CdHgZn2Se4 (space group #156), at 6 GPa by HSE06 → volume 23.9 Å³ per atom
TaZrWSi6 (space group #42) by PET-MAD-S 1.6 (machine-learned potential) → bulk elastic modulus 153 GPa
ZrPdAuSn (space group #216) by r²SCAN → electronic DOS in a window of about ±0.2 eV centered on the Fermi energy 0.361 states/eV per atom, average electron speed at the Fermi level 6.745 10⁵ m/s
Ca4PBiCl2 (space group P2/m) by WC → harmonic mean of the directional hole effective masses 0.375 mₑ
NbCo2 (space group Fd-3m) by PBEsol → volume 12.2 Å³ per atom [measured: volume = 12.95 Å³/atom (diffraction)]
HfZrB4 (space group #47), 1 + 1 superlattice by BEEF-vdW → formation energy -1.02 eV atom⁻¹
CsAlS2 (space group #15), +2.4% uniaxial strain along [010], other dimensions held by rev-vdW-DF2 → energy difference ΔE with respect to the unstrained lattice 1.373 meV per atom, σ_uniaxial (tensile > 0) 0.580 GPa
Cs3Au2I (space group #71), -3% uniaxial strain along [001] by HSE06 → lattice constant a 5.457 Å, lattice constant b 7.626 Å, c lattice constant 15.62 Å, density 4.697 g/cm3, average nearest-neighbour interatomic distance 3.734 Å, minimum first-shell coordination distance d_min of Cs 3.710 Å